According to MS2, cubic MgTiIrGa (F-43m) (at the lattice parameters of MgTiIrAl) has a calculated VBM–CBM gap of 1.15 eV. According to r2SCAN+SOC, rhombohedral Mo2W5 (R-3m) has a calculated VBM–CBM gap of 0.00 eV. At the r2SCAN+D3(BJ) level, trigonal W3MoS4Te4 (P3m1) ((0001)-plane biaxial strain: -2%) shows a mean atomic volume of 20.7 Å3/atom. At the DFT-HSE06 level, tetragonal VTaAl6 (P4/mmm) (remark: doubtful: it includes the strain energy of another functional's geometry) shows a formation enthalpy of -0.38 eV atom⁻¹. According to DFT (LDA), La2YScO8 (Cm) has a calculated VBM–CBM gap of 3.43 eV. According to WC, KMg4SbBi2 (P4/mmm) (remark: without LO-TO splitting) has a highest optical phonon frequency at Γ of 266 cm-1. According to AM05+SOC, B19 TiAu has an electronic density of states near the Fermi level (within about 0.2 eV) of 1.117 states/eV per atom, a maximum atom-resolved spin moment of 0.447 μ_B and a maximum magnitude of the site-projected orbital moment of 0.003 μ_B. As measured, it has an ordered moment of 0.15 μB (orthorhombic Pmma, for Ti, neutron diffraction). According to DFT-PBEsol, Sc3In2AgSe8 (R3m) has a mean atomic volume of 25.0 Å3/atom. At the DFT-r2SCAN level, monoclinic Tl2HSeBr (P21/m) ((001)-plane biaxial strain: -1.2%) shows a lowest Γ-point phonon frequency excluding acoustic modes (imaginary reported as negative) of 23.03 cm-1, a ⟨ε∞⟩ of 6.140 and a polarization-averaged long-wavelength refractive index of 2.478. At the DFT-r2SCAN level, hexagonal Mg4Pd2GaAl (P-6m2) shows a cell parameter a of 4.377 angstrom, a length of lattice vector c of 8.669 angstrom, a calculated density of 4.695 g cm⁻³ and a mean distance to the closest neighbouring atom of 2.706 angstrom. At the DFT-r2SCAN level, TaIr2Cu (I4/mmm) (+0.8% biaxial strain in the (001) plane) (remark: without LO-TO splitting) shows a highest optical phonon frequency at Γ of 203 cm-1. According to SCAN, tetragonal Hf3ZrC2N2 (P4mm) has a formation enthalpy of -1.60 eV atom⁻¹. According to TPSS, Hf2GaSb3 (P-4m2) (at 3 GPa) has a calculated VBM–CBM gap of 0.00 eV. At the WC level, tetragonal Ag2LuGaSe4 (I-4) shows a formation enthalpy of -0.67 eV atom⁻¹. According to DFT-HSE06, rhombohedral In4Al3PAs6 (R3m) has a calculated minimum vertical band gap of 1.187 eV. At the PET-OMAD-S (machine-learned potential) level, orthorhombic Hf3CN2 (Immm) (remark: without LO-TO splitting) shows a highest optical phonon frequency at Γ of 628 cm-1. At the SCAN0 level, monoclinic strontium metavanadate (SrV2O6) (C2/m) shows a calculated minimum vertical band gap of 5.513 eV. At the SevenNet-l3i5+D3(BJ) (machine-learned potential) level, rhombohedral Sb2Se2Te (R3m) (ε_[1-100] = +1.2%, uniaxial) (remark: without LO-TO splitting) shows a highest optical phonon frequency at Γ of 190 cm-1. At the HSE06+D3 level, tetragonal NaH2N (P-421m) ((001) biaxial strain, ε∥ = -1.5%, ε⊥ = 0) (remark: doubtful: the cell may not be fully relaxed; without LO-TO splitting) shows a highest optical phonon frequency at Γ of 3446 cm-1. Measurements on unstrained NaH2N (Fddd) find a highest zone-centre phonon of 3261 cm⁻¹ (powder, 295 K, Raman spectroscopy). At the DFT-r2SCAN level, K3NaMoWO8 (P3m1) (+1% uniaxial strain along [11-20]) shows a mean atomic volume of 17.1 Å3/atom. According to PET-OMAD-S (machine-learned potential), NbTaAl2 (Cmmm) has a mean atomic volume of 16.4 Å3/atom. According to DFT-PBEsol, rhombohedral CsRb2Au3P2 (R-3m) has a calculated VBM–CBM gap of 1.16 eV. According to vdW-DF-cx, geikielite (magnesium titanate) (ε_[0001] = -1.5%, uniaxial) has an E_strain of 1.624 meV atom⁻¹ and an applied uniaxial stress (σ > 0 for tension) of -3.325 GPa. At the DFT-PBEsol level, orthorhombic CaCrOTe (Pmn21) shows a mean atomic volume of 19.9 Å3/atom. At the rSCAN level, KLiSe (P4/nmm) shows a formation enthalpy of -1.39 eV atom⁻¹. According to MS2, hexagonal Ti4C2SiSn (P-6m2) (remark: doubtful: it includes the strain energy of another functional's geometry) has a formation enthalpy of -0.80 eV atom⁻¹. At the PET-OMAD-S (machine-learned potential) level, In2Al5P3As4 (R3m) shows a bulk modulus K of 69 GPa. According to DFT-HSE06, tetragonal Ta2AgAl (I4/mmm) has a calculated VBM–CBM gap of 0.00 eV. According to optB88-vdW, orthorhombic Lu2Ni2Al (Immm) has an electronic density of states near the Fermi level (within about 0.2 eV) of 0.661 states/eV per atom. At the MS1 level, tetragonal TiTa2W (P4/mmm) shows a calculated VBM–CBM gap of 0.00 eV. According to DFT-PBEsol, trigonal Al3P2Sb (P3m1) (ε_[11-20] = -2.4%, uniaxial) has a lowest Γ-point phonon frequency excluding acoustic modes (imaginary reported as negative) of 55.81 cm-1, an average lattice thermal conductivity at room temperature of 24.62 W/(m·K), a κL perpendicular to c at room temperature of 29.99 W/(m·K), a lattice thermal conductivity κL along c at room temperature of 13.89 W/(m·K) and a directionally averaged lattice thermal conductivity at room temperature without isotope scattering of 24.87 W/(m·K). According to HSE03+SOC, tetragonal NbRuNiAl (I-4m2) (under an applied pressure of 6 GPa) has a mean atomic volume of 13.5 Å3/atom.